According to GGA-PBEsol, ordered In0.8Al0.2P in R3m (remark: doubtful: it includes the strain energy of another functional's geometry) has an enthalpy of formation of -0.25 eV atom⁻¹.
According to GGA-PBEsol, the (100) surface of RbAuS in Cmcm (16.5 Å film) has an IP of 4.22 eV.
According to HSE06@PBE, a film, in (11-20) orientation, of ordered Mg0.2Zn0.8S (film thickness ~8 Å, plane indexed on the ordered lattice, Te replacing the outermost S atoms) has a conduction band minimum below the vacuum level of 3.05 eV.
According to MACE-MPA-0 (machine-learned potential), Fe substituting for Ni (site 1 of 2) in CoNi3Si8 in P4/mmm (1 in 12) has a substitution energy of -0.10 eV.
At the r2SCAN+rVV10 level, an atomically thin sheet of ordered In0.75Ga0.25Te in Pm (2 layers thick) shows a hole effective mass (harmonic mean over directions) of 1.820 m₀.
According to GGA-PBE, AlBN2 in P3m1 (with -1% equibiaxial strain applied parallel to (0001)) has a calculated largest gap near EF of 4.028 eV and a calculated occupied-unoccupied gap of 4.028 eV.
At the RPBE level, a CrB-type CaSi(001) slab (9.7 Å thick) shows a work function φ of 3.31 eV.
At the RPBE level, the (110) surface of TiO2(B) in C2/m (7.1 Å film) shows a conduction band minimum below the vacuum level of 4.25 eV. Experimentally, TiO2 (phase not stated) has an electron affinity of 4.8 eV (single crystal, (110) face, derived from measured work function minus bulk Fermi level depth, UPS and conductivity).
According to r2SCAN+D3(BJ), an ordered ZnSe0.2Te0.8(11-20) slab in R3m (8.5 Å thick) has an IP of 5.54 eV.
According to r²SCAN, a neutral Hf vacancy in HfTi4N5 in R-3m (40-atom cell, from the pure elements) has a formation enthalpy of 1.98 eV.
At the r2SCAN+D3(BJ) level, the neutral O vacancy (V(O)) in Ba2TiSnO6 in Fm-3m (30-atom supercell, referenced to the pure elements) shows a formation enthalpy of 4.31 eV.
According to LAK, a Ge-on-Al substitution (Ge(Al)) in Ga2AlP2As in P3m1 (on 1 of 4 sublattice sites) (remark: doubtful: it includes the strain energy of another functional's geometry) has a substitution energy of 2.29 eV.
According to HSE, a KSbO2(001) slab in C2/c (4.6 Å thick) has a calculated minimum vertical band gap of 3.334 eV.
According to PBE+D3(BJ), a neutral Cd vacancy in spinel CdIn2O4 in Fd-3m (28-atom cell) has a total magnetic moment per cell of 2 μB and a maximum local spin moment of 0.522 μB.
According to GGA-PBE, a cubic SrF2(111) slab (16.9 Å thick) has an IP of 7.67 eV. Measurements on SrF2 (Fm-3m) find an ionisation energy of 10.96 eV (printed as work function, counted from valence band top).
At the LDA level, an atomically thin sheet of rhombohedral ZnIn2S4 (1L nanosheet) shows a calculated E_gap of 0.00 eV. As measured, bulk ZnIn2S4 (R3m) has a band gap of 2.86 eV (single crystal, optical absorption at room temperature).